Calculated properties

With GGA-PBEsol, we obtain for cubic NbNiSn(110) surface (F-43m) (12.6 Å film) a vacuum work function of 4.6 eV.
Calculations on tetragonal La5Cu4Zn(110) surface (P4/mmm) (7.6 Å film) with HSEsol yield a vacuum work function of 3.0 eV.
Calculations on a sheet of 4Hb-TaS2 (P63/mmc) (1 layer) with LDA yield a vacuum work function of 5.3 eV. Experiment gives TaS2 (P-3m1) a work function of 5.2 eV.
Calculations on tetragonal MgPt2Ni(100) surface (I4/mmm) (3.9 Å film) with r²SCAN yield a vacuum work function of 4.2 eV.
Calculations on a (100) film of PdAg3 (about 12 Å thick ({0001} on the underlying hexagonal axes), with Li for the outermost Ag) with HSE yield a vacuum work function of 3.6 eV.
Calculations on the (10-10) surface of LaScPd2Ga2 (P-3m1) (7.7 Å film) with vdW-DF yield a vacuum work function of 3.4 eV.
With rVV10, we obtain for a sheet of rhombohedral Na2TcI6 (R-3) (3 layers) a vacuum work function of 5.9 eV.
Calculations on the (110) surface of Bi3Sb2Te2 (C2/m) (8.5 Å film) with GGA-PBEsol yield a vacuum work function of 4.7 eV.
Calculations on monoclinic Y2Al3Si2(001) surface (C2/m) (19.3 Å film) with WC yield a vacuum work function of 3.8 eV.
With BEEF-vdW, we obtain for V substituting for W in a sheet of Ag2WSe4 (1 in 4) a vacuum work function of 5.6 eV.
Calculations on monoclinic Ni5Cu6(001) surface (C2/m) (10.7 Å film) with MS-PBEl yield a vacuum work function of 4.3 eV.
With HISS+SOC, we obtain for monoclinic Y3Au4Ga2(110) surface (C2/m) (8.2 Å film) a vacuum work function of 3.5 eV.
Calculations on a (110) film of Sc2NiGa (about 9 Å thick (on the ordered crystal's own axes), with Pd for the outermost Ni) with HISS yield a vacuum work function of 3.8 eV.
Calculations on cubic La2NiGa6(111) surface (Fm-3m) (15.3 Å film) with HSE yield a vacuum work function of 3.9 eV.
With LDA, we obtain for rhombohedral La4InGa2(10-11) surface (R-3m) (8.9 Å film) a vacuum work function of 3.1 eV.
With HSE, we obtain for tetragonal Mn2NiAl3(110) surface (P4/mmm) (7.8 Å film) a vacuum work function of 4.4 eV.
With HSE, we obtain for a (001) film of La3Ga2Ge4 (about 8 Å thick (on the ordered crystal's own axes), with Zn for the outermost Ga) a vacuum work function of 3.8 eV.
With r²SCAN+rVV10+SOC, we obtain for tetragonal Pd2AgCu3(101) surface (P4/mmm) (5.7 Å film) a vacuum work function of 4.6 eV.
With GGA-PBEsol, we obtain for tetragonal MgMnGe(100) surface (P4/nmm) (3.8 Å film) a vacuum work function of 4.1 eV.
With HSE, we obtain for F substituting for O (site 2 of 2) in a sheet of ScOI (1 in 8) (remark: doubtful) a vacuum work function of 3.1 eV.
With r²SCAN, we obtain for the (100) surface of SrMgZnGe2 (I-4m2) (10.9 Å film) a vacuum work function of 3.6 eV.
Calculations on monoclinic InGeTe3(100) surface (P2_1/m) (11.1 Å film) with GGA-PBEsol yield a vacuum work function of 4.7 eV.
Calculations on rhombohedral V2GaC(11-20) surface (R-3m) (7.3 Å film) with r²SCAN yield a vacuum work function of 3.9 eV.
Calculations on a (100) film of Hf3Al2 (about 11 Å thick) with HSE yield a vacuum work function of 3.8 eV.
With r²SCAN, we obtain for the (110) surface of SnAu (Pm-3m) (9.9 Å film) a vacuum work function of 4.3 eV.
With vdW-DF3-opt1, we obtain for a (110) film of TiMoGe4 (about 8 Å thick (on the ordered crystal's own axes), with Al for the outermost Ge) a vacuum work function of 4.3 eV.
With GGA-PBEsol, we obtain for tetragonal HfPd4Zn5(101) surface (P4/mmm) (12.1 Å film) a vacuum work function of 4.4 eV.
Calculations on a (010) film of Pt5In (about 12 Å thick, with Cu for the outermost Pt) with BLYP yield a vacuum work function of 3.5 eV.
With LDA, we obtain for the (101) surface of gamma-ZrH (P42/mmc) (5.4 Å film) a vacuum work function of 4.3 eV.
Calculations on monoclinic BaIrCu(100) surface (C2/m) (10.6 Å film) with GGA-PBEsol yield a vacuum work function of 2.6 eV.
With LDA, we obtain for the (010) surface of MgCdTe2 (C2/m) (10.5 Å film) (remark: doubtful) a vacuum work function of 4.7 eV.
Calculations on a (100) film of Ba2Ag (about 12 Å thick) with r²SCAN yield a vacuum work function of 2.6 eV.